DFT results

r2SCAN meta-GGA run on RbAgSiH6 [P312, No. 149] finished: average volume per atom = 14 Å³ per atom
r2SCAN meta-GGA run on Sc2TiInO6 [R3] finished: average volume per atom = 12 Å³ per atom
HSE06 hybrid DFT run on ZnV2O6 (zinc metavanadate) [Amm2, No. 38] finished: average volume per atom = 15 Å³ per atom [measured: ZnV2O6 (C2): volume 11.07 Å³/atom (diffraction)]
MACE-MPA-0 (machine-learned potential) run on Cs2MnBr4 (cesium tetrabromomanganate) [I4/mmm, No. 139] (remark: not the ground state) finished: average volume per atom = 40 Å³ per atom [measured: Cs2MnBr4 (Pnma): volume 38.27 Å³/atom (diffraction)]
DFT (PBEsol) run on Zn3Sb2 [C2/m], +1.2% biaxial strain in the (010) plane finished: average volume per atom = 25 Å³ per atom
r2SCAN meta-GGA run on K4PdP2 [R-3m, No. 166] finished: average volume per atom = 34 Å³ per atom
r2SCAN meta-GGA run on ScCr2Ge2 [I4/mmm, No. 139] finished: average volume per atom = 17 Å³ per atom
N12 run on Li4UO5 [I4/m] finished: average volume per atom = 10 Å³ per atom
MACE-MPA-0 (machine-learned potential) run on Sn3CdS4 [Pm-3m], -1.6% biaxial strain in the (001) plane finished: average volume per atom = 24 Å³ per atom
rVV10 run on C10H6S2 [P-1], at 1 GPa finished: average volume per atom = 10 Å³ per atom [measured: C10H6S2 (P-1) at ambient pressure: volume 11.80 Å³/atom (298 K, diffraction)]
r2SCAN meta-GGA run on Cu2CdGeS4 [Pmn21], at 12 GPa finished: average volume per atom = 18 Å³ per atom [measured: Cu2CdGeS4 (Pmn21) at ambient pressure: volume 19.85 Å³/atom (diffraction)]
PET-MAD-S 1.6 (machine-learned potential) run on MgPd3 [Pmmn, No. 59] finished: average volume per atom = 15 Å³ per atom
rev-vdW-DF2 run on Mg2NCl (magnesium nitride chloride) [P-6m2, No. 187] finished: average volume per atom = 18 Å³ per atom
PET-OMat-S (machine-learned potential) run on Y5PAs4 [Immm], +0.8% biaxial strain in the (001) plane finished: average volume per atom = 25 Å³ per atom
HSE06 hybrid DFT run on Ru4ZnGa5 [P4/mmm, No. 123] finished: average volume per atom = 14 Å³ per atom
r2SCAN meta-GGA run on Ni3S [C2/m, No. 12], at a pressure of 15 GPa finished: average volume per atom = 11 Å³ per atom
MACE-MPA-0 (machine-learned potential) run on 10H-zinc monosulfide finished: average volume per atom = 20 Å³ per atom [measured: volume 19.76 Å³/atom (10-layer polytype, diffraction)]
MACE-MPA-0 (machine-learned potential) run on YCoGa5 [P4/mmm, No. 123], (001) plane strained biaxially by +0.75% finished: average volume per atom = 18 Å³ per atom
HSE06 hybrid DFT run on NiPtF6 [R-3, No. 148] finished: average volume per atom = 13 Å³ per atom [measured: volume 12.00 Å³/atom (diffraction)]
DFT (PBEsol) run on Ta3Cu [Cmmm, No. 65], at a pressure of 8 GPa finished: average volume per atom = 16 Å³ per atom
HSE06 hybrid DFT run on Na2Hg2CaBi2 [R-3m] finished: average volume per atom = 30 Å³ per atom
DFT (PBEsol) run on In3Al5Sb7As [R3m, No. 160] finished: average volume per atom = 30 Å³ per atom
mBEEF run on Ga3P2As [Immm] finished: average volume per atom = 17 Å³ per atom
r2SCAN meta-GGA run on MnFe2PdCo2 [P4mm, No. 99] finished: average volume per atom = 13 Å³ per atom
DFT (PBEsol) run on Hf5Fe [C2/m, No. 12] finished: average volume per atom = 19 Å³ per atom
DFT (PBEsol) run on Ir3Co [I4/mmm], +2% uniaxial strain along [001] finished: average volume per atom = 13 Å³ per atom
DFT (PBEsol) run on Cr7Sn [I4/mmm, No. 139] (remark: doubtful) finished: average volume per atom = 12 Å³ per atom
CHGNet 0.3.0 (machine-learned potential) run on Cu3AsS2Se2 [Fmm2], +1.6% biaxial strain in the (100) plane finished: average volume per atom = 20 Å³ per atom
r2SCAN meta-GGA run on rock-salt scandium(III) nitride [Fm-3m, No. 225] finished: average volume per atom = 11 Å³ per atom [measured: volume 10.94 Å³/atom (diffraction)]
DFT (PBEsol) run on Ti3Cu4SiGe [P-6, No. 174] finished: average volume per atom = 14 Å³ per atom
DFT (PBEsol) run on V5Mo4 [P-3m1, No. 164] finished: average volume per atom = 14 Å³ per atom
DFT (PBEsol) run on Na2HgMnCl6 [R3, No. 146], (10-10)-layered antiferromagnetic order finished: average volume per atom = 23 Å³ per atom